Calculated properties

According to PBE, PrAlO2S (space group P4/mmm, no. 123) has a density of 5.541 g/cm³, a mean distance to the nearest neighbour of 2.178 Å, a lattice constant a of 3.896 Å, a lattice constant c of 4.579 Å and a mean distance from the Al site to its 4 nearest neighbours of 1.948 Å.
According to PBE, TiW3 intermetallic (space group P2/m, no. 10) has a density of 15.48 g/cm³, a mean distance to the nearest neighbour of 2.723 Å, a lattice constant a of 2.778 Å, a lattice constant b of 4.483 Å, a lattice constant c of 5.249 Å and a β of the conventional cell of 100.4 °.
According to r2SCAN, strontium hafnium oxide (space group Pm-3m, no. 221) (at 20 GPa) has a density of 8.258 g/cm³. Experiment gives SrHfO3 (perovskite) at ambient pressure a density of 7.74 g/cm³ (from unit-cell volume).
At the PBE level, strontium titanium ruthenium oxide (Sr2TiRuO6) (space group P4/mcc, no. 124) shows a density of 5.695 g/cm³, a mean distance to the nearest neighbour of 2.106 Å, a lattice constant a of 5.610 Å and a lattice constant c of 7.786 Å.
At the PBE level, Ti2RhAl intermetallic (space group P4/mmm, no. 123) shows a density of 6.008 g/cm³, a mean distance to the nearest neighbour of 2.718 Å, a lattice constant a of 3.269 Å, a lattice constant c of 5.837 Å and a mean distance from the Rh site to its 8 nearest neighbours of 2.702 Å.
According to PBE, PbSiC2 (space group I-42d, no. 122) has a density of 7.683 g/cm³, a mean distance to the nearest neighbour of 2.007 Å, a lattice constant a of 4.873 Å, a lattice constant c of 9.442 Å and a mean distance from the Pb site to its 4 nearest neighbours of 2.307 Å.
At the PBEsol level, Au3Zn intermetallic (space group Pm-3m, no. 221) shows a density of 16.76 g/cm³, a mean distance to the nearest neighbour of 2.843 Å, a lattice constant a of 4.021 Å and a mean distance from the Zn site to its 12 nearest neighbours of 2.843 Å.
At the LDA level, HfGe5N8 (space group R-3m, no. 166) shows a density of 7.479 g/cm³, a mean distance to the nearest neighbour of 1.929 Å, a lattice constant a of 5.903 Å, a lattice constant c of 14.43 Å and a mean distance from the Hf site to its 6 nearest neighbours of 2.105 Å.
At the PBE level, tungsten vanadium oxide (WVO4) (space group I-4m2, no. 119) (started as Imm2) shows a density of 6.778 g/cm³, a mean distance to the nearest neighbour of 1.966 Å, a lattice constant a of 3.912 Å, a lattice constant c of 9.565 Å and a shortest distance from W to another atom of 1.947 Å.
According to PBE, monoclinic Cr3Se4 has a density of 5.600 g/cm³, a mean distance to the nearest neighbour of 2.547 Å, a lattice constant a of 13.32 Å, a lattice constant b of 3.672 Å, a lattice constant c of 6.432 Å and a β of the conventional cell of 117.2 °. In the lab, it shows a density of 5.818 g/cm³ (monoclinic, NiAs-related, X-ray density, X-ray diffraction) and b = 3.607 Å (diffraction, on the paper's own axes).
At the PBE level, AgTaO3 (space group Pm-3m) shows a density of 8.773 g/cm³, a mean distance to the nearest neighbour of 2.163 Å, a lattice constant a of 3.995 Å and a mean distance from the Ag site to its 12 nearest neighbours of 2.825 Å. Experimentally, AgTaO3 (perovskite type) has a density of 9.244 g/cm³ (X-ray cell volume).
According to PBEsol, MgCd2CuO4 (space group R3m) has a density of 5.689 g/cm³, a mean distance to the nearest neighbour of 2.016 Å, a lattice constant a of 3.365 Å, a lattice constant c of 33.64 Å and a mean distance from the Cu site to its 4 nearest neighbours of 1.983 Å.
According to PBEsol, ordered Hf0.5Zr0.5O2 (space group P-4m2, no. 115) has a density of 8.417 g/cm³, a mean distance to the nearest neighbour of 2.067 Å, a lattice constant a of 3.572 Å, a lattice constant c of 5.161 Å and a mean distance from the Zr site to its 4 nearest neighbours of 2.071 Å.
At the PBEsol level, ordered Ta0.5Nb0.5C (space group Imma, no. 74) shows a density of 11.28 g/cm³, a mean distance to the nearest neighbour of 2.217 Å, a lattice constant a of 6.284 Å, a lattice constant b of 8.887 Å and a lattice constant c of 6.285 Å.
According to PBEsol, rubidium silver sulfide (RbAgS) (space group P4/nmm, no. 129) has a density of 5.095 g/cm³, a mean distance to the nearest neighbour of 2.874 Å, a lattice constant a of 4.365 Å, a lattice constant c of 7.711 Å and a mean distance from the Ag site to its 4 nearest neighbours of 2.671 Å.
At the rVV10 level, InBN2 (space group Amm2, no. 38) shows a density of 4.701 g/cm³, a mean distance to the nearest neighbour of 1.659 Å, a lattice constant a of 6.496 Å, a lattice constant b of 2.801 Å, a lattice constant c of 17.89 Å and a mean distance from the In site to its 3 nearest neighbours of 2.154 Å.
At the r2SCAN level, GeZrO4 (space group R-3m, no. 166) shows a density of 6.269 g/cm³, a mean distance to the nearest neighbour of 2.022 Å, a lattice constant a of 3.570 Å, a lattice constant c of 32.81 Å and a mean distance from the Ge site to its 8 nearest neighbours of 2.083 Å.
At the PBEsol level, Y2HfSiO7 (space group Cm, no. 8) shows a density of 5.201 g/cm³, a mean distance to the nearest neighbour of 1.858 Å, a lattice constant a of 6.785 Å, a lattice constant b of 9.179 Å, a lattice constant c of 5.183 Å and a β of the conventional cell of 100.9 °.
According to PBE+D3(BJ), ordered ReS1.5Te0.5 (space group P3m1, no. 156) has a density of 8.845 g/cm³, a mean distance to the nearest neighbour of 2.445 Å, a lattice constant a of 3.230 Å, a lattice constant c of 12.39 Å and a mean distance from the Re site to its 6 nearest neighbours of 2.482 Å.
At the PBEsol level, tantalum disilicide (space group Cmcm, no. 63) shows a density of 8.869 g/cm³, a mean distance to the nearest neighbour of 2.517 Å, a lattice constant a of 3.542 Å, a lattice constant b of 14.05 Å, a lattice constant c of 3.567 Å and a shortest distance from Ta to another atom of 2.615 Å. When TaSi2 (C40, P6222) is measured, the density is 9.07 g/cm³.
According to PBEsol, ordered Nb0.5Ta0.5 (space group Cmmm, no. 65) has a density of 12.91 g/cm³, a mean distance to the nearest neighbour of 2.835 Å, a lattice constant a of 3.272 Å, a lattice constant b of 4.648 Å, a lattice constant c of 4.631 Å and a mean distance from the Nb site to its 8 nearest neighbours of 2.839 Å.
At the r2SCAN level, calcium gold oxide (CaAu2O4) (space group I41/a, no. 88) shows a density of 9.046 g/cm³, a mean distance to the nearest neighbour of 2.077 Å, a lattice constant a of 6.021 Å, a lattice constant c of 10.09 Å and a mean distance from the Ca site to its 8 nearest neighbours of 2.505 Å. Experimentally, it has a = 5.987, c = 10.043 Å (single crystal, single-crystal structure refinement).
According to r2SCAN, lithium bismuth tungsten oxide (LiBiWO6) (space group Imma, no. 74) has a density of 5.775 g/cm³, a mean distance to the nearest neighbour of 2.004 Å, a lattice constant a of 7.356 Å, a lattice constant b of 7.396 Å, a lattice constant c of 10.48 Å and a mean distance from the Bi site to its 6 nearest neighbours of 2.092 Å.
At the r2SCAN level, HfSi2 (space group Fm-3m) shows a density of 6.430 g/cm³, a mean distance to the nearest neighbour of 2.700 Å, a lattice constant a of 6.235 Å and a shortest distance from Hf to another atom of 2.700 Å. Experimentally, HfSi2 (Cmcm) has a density of 8.02 g/cm³.